DFT results

When Ta4Co3Ni [No. 38] is calculated with PET-OMat-S (machine-learned potential) (remark: without LO-TO splitting), the highest-frequency Γ mode without LO–TO splitting is 231 cm-1.

When Hf2SnO [No. 43] (2 GPa) is calculated with DFT (r2SCAN), the theoretical band gap Eg is 0.00 eV.

When AuZn3 [No. 25] is calculated with hybrid DFT (HSE06), the electronic DOS in a window of about ±0.2 eV centered on the Fermi energy is 0.188 states/eV per atom and the average electron speed at the Fermi level is 14.26 10⁵ m/s.

When NiTe2O6F2 [No. 147] (with the lattice vectors of PtTe2O6F2) is calculated with rev-vdW-DF2, the largest atomic spin magnetic moment is 1.491 μ_B.

When Nb2AgCo3 [No. 166] is calculated with DFT-PBEsol, the formation energy from the elements is 0.15 eV atom⁻¹.

When Cs2NaTbCl6 [No. 225] is calculated with hybrid DFT (HSE06), the largest atomic spin magnetic moment is 5.968 μ_B.

We ran PET-OMAD-S (machine-learned potential) on BaZrF6 [Fm-3m] (-2.25% biaxial strain in the (110) plane) and found that its strain energy Es is 5.294 meV/atom and its mean biaxial stress (tension positive) is -1.638 GPa.

When HfTaSeTe3 [No. 6] ((001) biaxial strain, ε = -1%) is calculated with hybrid DFT (HSE06), the theoretical band gap Eg is 0.00 eV.

We ran SOGGA on Co2Pt3Ni2 [No. 107] (uniaxial strain ∥ [110]: +2.4%) and found that its magnetic moment per atom is 0.85 μB/atom.

We ran DFT-PBEsol on Fe5GaPb2 [No. 139] (remark: doubtful) and found that its magnetocrystalline anisotropy energy (MAE, easy axis positive) is -0.455 meV/atom and its MCA energy density (+ easy axis, − easy plane) is -4.981 MJ/m³.

When ScWN3 [No. 12] (with the lattice vectors of YWN3) is calculated with hybrid DFT (HSE06), the average nearest-neighbor distance ⟨dNN⟩ is 1.932 Å and the average Sc-site bond length (7 nearest neighbors) is 2.402 Å.

We ran DFT (LDA) on MgRhCo2C [No. 123] (remark: doubtful: it includes the strain energy of another functional's geometry) and found that its formation energy from the elements is -0.17 eV atom⁻¹.

When Ti2Nb3Ru5 [No. 123] (10 GPa) is calculated with PET-MAD-S 1.6 (machine-learned potential), the atomic volume is 14.7 Å^3/atom.

We ran DFT-PBEsol on a sheet of TaSSe (+3% uniaxial strain along a shortest lattice vector) (remark: doubtful) and found that its E_vac − EF is 5.78 eV.

We ran DFT-PBEsol on BaCaAu2As2 [No. 164] and found that its formation energy from the elements is -0.92 eV atom⁻¹.

When Pb4GeSe3Te2 [No. 166] (with the lattice vectors of Pb4SnSe3Te2) is calculated with hybrid DFT (HSE06), the average nearest-neighbor distance ⟨dNN⟩ is 3.099 Å and the average Ge-site bond length (6 nearest neighbors) is 2.959 Å.

When BaMgBi2 [No. 139] is calculated with DFT-PBEsol (remark: without LO-TO splitting), the highest-frequency Γ mode without LO–TO splitting is 252 cm-1.

We ran HSE12 on CsKPdSi2 [No. 156] (with the lattice vectors of CsRbPdSi2) and found that its average electron effective mass is 0.36 mₑ.

We ran PET-OMat-S (machine-learned potential) on Ba2Fe2O5 [No. 123] (remark: not the ground state) and found that its C44 is 57.60 GPa, its polycrystalline Poisson's ratio ν (Hill average) is 0.297, its polycrystalline longitudinal sound velocity is 5.606 km s⁻¹, its vt (polycrystal) is 3.013 km s⁻¹ and its Debye temperature from elastic wave velocities is 406.5 K.

We ran hybrid DFT (HSE06) on Pb5HgS3Te3 [No. 156] and found that its theoretical lowest direct band-gap energy E_dir is 1.141 eV and its median of the optical transition energies is 2.728 eV.

We ran LAK on Li9NS3 [No. 221] and found that its median of the optical transition energies is 7.737 eV.

We ran DFT (r2SCAN) on Pb2Hf2ZrO8 [No. 12] (10 GPa) (remark: doubtful) and found that its average electron effective mass is 1.16 mₑ.

We ran HSE06+D3 on Cl [No. 61] (2 GPa) and found that its longest Cl bond length in the first coordination shell is 1.967 Å and its ΔV/V is -21.58 %.

We ran optB86b-vdW on Sr4Se3 [No. 166] and found that its theoretical band gap Eg is 0.00 eV.

When RbCaH3 [No. 221] ((001) biaxial strain, ε = +0.8%) is calculated with TPSS (remark: doubtful), the directional harmonic mean hole mass ⟨1/mh*⟩⁻¹ is 1.752 mₑ.

When SrAg5 (P6/mmm) is measured, the volume is 21.29 Å³/atom (diffraction). We ran MS-PBEl on SrAg5 [No. 216] and found that its atomic volume is 21.0 Å^3/atom.

We ran DFT-PBEsol on RuW3C2N2 [P3m1] and found that its formation energy from the elements is -0.06 eV atom⁻¹.

We ran DFT (r2SCAN) on La3Sn4Ge2 [C2/m] and found that its density is 6.837 g/cm³, its average nearest-neighbor distance ⟨dNN⟩ is 2.946 Å, its lattice parameter a is 12.51 Å, its lattice constant b is 4.251 Å, its c-axis lattice parameter is 11.04 Å and its angle between the a and c axes of the conventional cell is 120.9 degrees.

We ran DFT-PBEsol on CaNi2AlSi [No. 119] and found that its formation energy from the elements is -0.49 eV atom⁻¹.

We ran hybrid DFT (HSE06) on HgMoIr2 [P4/mmm] (remark: without LO-TO splitting) and found that its highest-frequency Γ mode without LO–TO splitting is 261 cm-1.

We ran r2SCAN+rVV10 on VPt3Se5Te3 [No. 156] and found that its electronic DOS in a window of about ±0.4 eV centered on the Fermi energy is 0.345 states/eV per atom, its near-EF spin polarization is 49.62 % and its largest atomic spin magnetic moment is 1.928 μ_B.

We ran SCAN on AlB4P3As2 [No. 160] and found that its theoretical band gap Eg is 0.49 eV.